Compound & Space group & System & Method & Remark & Result & measured \\
\hline
RuNiAl2 & Pmmm, no. 47 & P4/mmm site ordering, fraction of unlike pairs = 33% & TPSS & - & DOS within ~0.4 eV of E_F 0.371 states/eV per atom; energy per atom referenced to the Cmmm atomic arrangement 23.22 meV per atom & - \\
B2NP & R3m, no. 160 & - & DFT (PBE) & doubtful: the gap is so narrow that the bands may be inverted & CBM effective mass 0.41 mₑ & - \\
wurtzite InSb & P63mc & +2% biaxial strain in the (0001) plane & DFT-LDA & - & strain energy per atom 7.584 meV per atom; direction-averaged in-plane stress σ_ip (positive for tension) 1.731 GPa & - \\
YAl3 & Fm-3m, no. 225 & - & PW91 & doubtful & mean magnitude of the group velocity on the Fermi surface 7.381 10⁵ m/s & - \\
Ti2Fe12P7 & P-6, no. 174 & - & DFT (PBE) & - & magnetic moment 0.05 Bohr magnetons per atom & - \\
SnO2 & P6_222, no. 180 & - & PBE+D3(BJ) & - & theoretical energy band gap 2.00 eV & SnO2 (tetragonal, P42/mnm): band gap = 3.6 eV \\
Mo5B6 & Cmmm, no. 65 & - & DFT (PBEsol) & without LO-TO splitting & highest optical phonon frequency at Γ 783 cm⁻¹ & - \\
PdGa2 & I4/mcm & - & PET-MAD-S 1.6 (machine-learned potential) & - & K_0 103 GPa & - \\
Al2AsSb & P3m1, no. 156 & under uniaxial strain of +1% in the [1-100] direction & PBEsol0 & - & theoretical energy band gap 1.68 eV & - \\
SnSi5C6 & P3m1, no. 156 & biaxially strained by +1.5% in the (10-10) plane & optB88-vdW & - & theoretical E_g (direct) 2.652 eV & - \\
SiO2 & Cc, no. 9 & - & DFT (PBE) & doubtful & hole effective mass (harmonic mean over directions) 2.551 mₑ & - \\
SnSi3 & P-4m2, no. 115 & biaxially strained by -1% in the (110) plane & GFN1-xTB (tight binding) & - & softest optical mode frequency at q = 0 (negative if unstable) 68.69 cm⁻¹ & - \\
LiC & Immm, no. 71 & biaxially strained by +2.4% in the (001) plane & GW (G0W0@PBE) & - & theoretical energy band gap 5.67 eV & - \\
HfPtSi & F-43m, no. 216 & under uniaxial strain of +1% in the [001] direction & LAK & - & strain energy per atom 0.853 meV per atom; σ (uniaxial, tension positive) 1.467 GPa & - \\
FePtNi2 & Pmmm, no. 47 & biaxially strained by -1.2% in the (001) plane & EAM (force field) & - & strain energy per atom 3.268 meV per atom; direction-averaged in-plane stress σ_ip (positive for tension) -3.798 GPa & - \\
Ti2SnO & Cmmm & - & MACE-MPA-0 (machine-learned potential) & - & mean atomic volume 16.2 Å³ per atom & - \\
Ti & I4/mmm & - & GFN1-xTB (tight binding) & - & mean atomic volume 18.6 Å³ per atom & Ti (P63/mmc): volume = 17.64 Å³/atom (diffraction) \\
NbZn & P4/mmm, no. 123 & - & DFT (PBEsol) & - & DOS within ~0.2 eV of E_F 0.473 states/eV per atom; mean magnitude of the group velocity on the Fermi surface 6.102 10⁵ m/s; Hill-averaged shear modulus G_H 70.54 GPa; E_VRH 184.8 GPa; C11 254.2 GPa; C12 113.4 GPa & - \\
Pb3ZrTi2O9 & Pmm2, no. 25 & biaxially strained by +2% in the (001) plane & r2SCAN meta-GGA & - & theoretical energy band gap 2.45 eV & - \\
SiGe3O8 & C2, no. 5 & under uniaxial strain of +2% in the [010] direction & r2SCAN meta-GGA & - & theoretical energy band gap 4.46 eV & - \\
Cd3Se2Te & P6_3mc, no. 186 & - & r2SCAN meta-GGA & - & mean atomic volume 31.0 Å³ per atom & - \\
CuGaSTe & R3m & +2% uniaxial strain along [0001] & PBEsol+D3(BJ) & - & strain energy per atom 2.846 meV per atom; σ (uniaxial, tension positive) 2.123 GPa & - \\
CdCr2S4 thiospinel & - & FM & PBEsol+U & - & highest spin magnetic moment among all atomic sites 3.081 μ_B & CdCr2S4 (normal cubic spinel, Fd-3m): ordered moment = 3 μB (single crystal, for Cr, 2 K, SQUID magnetometry) \\
MoW2NbC4 & Pmm2, no. 25 & external pressure of 5 GPa & rev-vdW-DF2 & - & theoretical energy band gap 0.00 eV & - \\
TaRhCo2 & P4/mmm, no. 123 & biaxially strained by -0.75% in the (100) plane & PET-OMat-S (machine-learned potential) & - & softest optical mode frequency at q = 0 (negative if unstable) 136.0 cm⁻¹ & - \\
CdZn5S5Se & P3m1, no. 156 & - & PET-OMat-S (machine-learned potential) & - & C44 24.86 GPa; isotropic Poisson ratio (VRH) 0.300; longitudinal sound speed in the polycrystalline material 4.832 km/s; transverse elastic wave velocity in the polycrystal 2.583 km/s; Θ_D (elastic) 307.9 K & - \\
HfZrN2 & P-6m2, no. 187 & - & DFT (PBEsol) & - & DOS within ~0.2 eV of E_F 0.747 states/eV per atom; mean magnitude of the group velocity on the Fermi surface 3.088 10⁵ m/s & - \\
Al12PbSn & P4/mmm, no. 123 & external pressure of 6 GPa & DFT-LDA & doubtful & DOS within ~0.4 eV of E_F 0.578 states/eV per atom & - \\
Sr2ZrNbO6 & P4/mmm & - & DFT (PBEsol) & - & density ρ 5.581 g/cm3; average nearest-neighbor distance 2.193 Å; unit cell dimension a 4.074 Å; unit-cell parameter c 8.164 Å; mean distance between the zirconium site and the 6 closest atoms 2.053 Å & - \\
FeCo2Sn3 & Cmmm, no. 65 & under uniaxial strain of -0.5% in the [100] direction & PET-OMat-S (machine-learned potential) & - & mean atomic volume 17.5 Å³ per atom & - \\
ZrSi5N8 & R-3m, no. 166 & - & HSE06@PBE & - & theoretical E_g (direct) 3.056 eV & - \\
anatase TiO2 & - & biaxially strained by -1% in the (110) plane & DFT (PBEsol) & - & softest optical mode frequency at q = 0 (negative if unstable) 140.0 cm⁻¹ & - \\